Within G0W0 with spin-orbit coupling, orthorhombic perovskite BaTiO3 is found to have a calculated energy gap of 3.88 eV. As measured, BaTiO3 (perovskite) has a band gap of 3.2 eV (approximate, undoped). Within HSE06, Lu2Mn2O7 (Fd-3m) is found to have a calculated energy gap of 2.79 eV. Within HSE06+D3, BiInS3 (Pnma) is found to have a calculated energy gap of 2.12 eV. Measurements on BiInS3 (Pnma) find a band gap of 1.3 eV (film, 500 nm, optical absorption). Within DD-RSH-CAM with spin-orbit coupling, CaHf(BO3)2 (R-3) is found to have a calculated energy gap of 9.18 eV. Within HSE06, MgSnTeO6 (P-31c) is found to have a calculated energy gap of 4.11 eV. MgHgZn2S4 (I-42m) was studied in an optimally tuned hybrid with spin-orbit coupling, where its calculated energy gap equals 3.22 eV. the barium yttrium fluoride BaYF5 (C2/c) was studied in r2SCAN, where its calculated energy gap equals 8.16 eV. the aluminum fluoride AlF3 (Pm-3m) was studied in HSE06, where its calculated energy gap equals 10.12 eV. In experiments on AlF3 (R-3c), the band gap is 11.0 eV (approximate value). the magnesium cadmium oxide Mg3CdO4 (P-43m) was studied in HSE06, where its calculated energy gap equals 3.63 eV. the barium terbium silver telluride BaTbAgTe3 (Cmcm) was studied in r2SCAN (remark: 4f levels left out), where its calculated energy gap equals 1.05 eV. Pt4SeS3 (P-4m2) was studied in HSE06, where its calculated energy gap equals 1.63 eV. Ni3(AsO4)2 (Cmce) was studied in HSE06, where its calculated energy gap equals 4.11 eV. the lanthanum iron gallium oxide La2FeGaO6 (P2_1/c) was studied in HSE06, where its calculated energy gap equals 3.71 eV. Within HSE06, MoBe8Sn4Si3P16 (I-4) is found to have a calculated energy gap of 1.28 eV. Ta3Mn2 intermetallic (P4/mmm) was studied in r2SCAN, where its calculated energy gap equals 0.00 eV. Within r2SCAN, the barium magnesium silicide Ba2Mg6Si3 (C2/m) is found to have a calculated energy gap of 0.00 eV. Within HSE06, the ytterbium iron oxide Yb2Fe3O7 (P6_3/mmc) is found to have a calculated energy gap of 0.00 eV. Within HSE06+D3, Ag2HgSiSe3S (Cm) is found to have a calculated energy gap of 1.17 eV. KBa8Ag7Te8F8 (I-4m2) was studied in HSE06, where its calculated energy gap equals 2.52 eV. Within r2SCAN, the scandium gallium antimonide Sc10Ga3Sb3 (Pmm2) is found to have a calculated energy gap of 0.00 eV. the sodium calcium platinum germanide NaCaPt2Ge (Cc) was studied in r2SCAN, where its calculated energy gap equals 0.00 eV. Within r2SCAN, the silver mercury oxide Ag2HgO2 (P4_32_12) is found to have a calculated energy gap of 0.70 eV. Within HSE06, NiSc8Al7F48 (R-3) is found to have a calculated energy gap of 3.79 eV. the magnesium zinc oxide MgZnO2 (Pna2_1) was studied in HSE06, where its calculated energy gap equals 3.87 eV. As measured, MgZnO2 (alloy, P63mc) has a band gap of 4.5 eV (film). Ga5As3Te3 (Cm) was studied in HSE06, where its calculated energy gap equals 0.84 eV. In2Te5(I) was studied in HSE06, where its calculated energy gap equals 1.30 eV. Within r2SCANh, CaVSi2O6 (C2/c) is found to have a calculated energy gap of 3.07 eV. Within HSE06, GeAs (C2/m) is found to have a calculated energy gap of 0.72 eV. Experiment gives it a band gap of 0.8 eV (monoclinic layered, single crystal, 77 K, scanning tunnelling spectroscopy). Within G0W0 with spin-orbit coupling, ZnAlAsSe (Pmm2) is found to have a calculated energy gap of 2.21 eV. Ce4Ni3Ga intermetallic (Pmm2) was studied in r2SCAN, where its calculated energy gap equals 0.00 eV. Cu2Al2TeSe3 (C2) was studied in r2SCANh, where its calculated energy gap equals 2.08 eV. Within DD-r2SCANH with spin-orbit coupling, SrCeO3 (R-3) is found to have a calculated energy gap of 4.93 eV.